{"formula": "LiSrBO₃", "sg": "No. 14", "case": "at the r2SCAN geometry", "xc": "G0W0 from PBE", "calculated band gap E_g [eV]": 7.22, "observed": "LiSrBO3 (P21/c): optical gap 5.81 eV (powder, sol-gel phosphor host, Gd-doped samples studied, diffuse reflectance)"}
{"formula": "CaTa4O11", "sg": "P6322", "case": "on the r2SCAN structure", "xc": "DD-r2SCANH with spin-orbit coupling", "calculated band gap E_g [eV]": 5.66, "observed": "band gap 4.4 eV (powder)"}
{"formula": "α-samarium metal", "xc": "revPBE+D3", "a-axis length [angstrom]": 3.589, "c [angstrom]": 25.857, "observed": "a = 3.62, c = 26.249 Å (rhombohedral, Sm type, hexagonal axes)"}
{"formula": "inverse spinel cupric ferrite", "sg": "No. 74", "xc": "PBE0", "low-frequency dielectric constant": 15.5, "observed": "CuFe2O4 (phase not stated): static permittivity 11.1 (298 K, magnitude, at 172.5 MHz)"}
{"formula": "ErSi", "sg": "Cmcm", "xc": "optB86b-vdW", "a-axis length [angstrom]": 4.207, "cell parameter along the b axis [angstrom]": 10.382, "c [angstrom]": 3.787, "observed": "a = 4.19, b = 10.35, c = 3.78 Å (diffraction, on the paper's own axes)"}
{"formula": "FeGa₃ (iron trigallide)", "sg": "No. 136", "xc": "rev-vdW-DF2", "a-axis length [angstrom]": 6.236, "c [angstrom]": 6.544, "observed": "a = 6.267, c = 6.56 Å (tetragonal, powder XRD)"}
{"formula": "ZnMn₂O₄ (zinc manganese oxide)", "sg": "No. 141", "xc": "r2SCAN+rVV10", "formation energy [eV/atom]": -2.04, "observed": "formation enthalpy -1337 kJ/mol (hetaerolite, 298.15 K)"}
{"formula": "BaV6O11", "sg": "P63/mmc", "xc": "rVV10", "spin moment per V atom [μB]": 1.30}
{"formula": "BaMnF4", "sg": "Cmc21", "xc": "DFT-PBE", "a-axis length [angstrom]": 4.264, "cell parameter along the b axis [angstrom]": 15.413, "c [angstrom]": 6.054, "observed": "a = 4.22, b = 15.1, c = 6 Å (255 K, diffraction, on the paper's own axes)"}
{"formula": "chalcopyrite zinc tin diphosphide", "sg": "No. 122", "xc": "r2SCAN0", "remark": "of the electrons alone, at long wavelengths", "refractive index (RI)": 2.98, "optical birefringence": 0.0129}
{"formula": "half-Heusler TiPtSn", "sg": "No. 216", "xc": "r2SCAN0", "a-axis length [angstrom]": 6.145, "observed": "a = 6.16 Å (diffraction)"}
{"formula": "Magnéli phase W₁₀O₂₉", "xc": "B3LYP", "formation energy [eV/atom]": -2.33, "observed": "formation enthalpy -16200 kJ/mol for W20O58, or -2.15 eV/atom (monoclinic)"}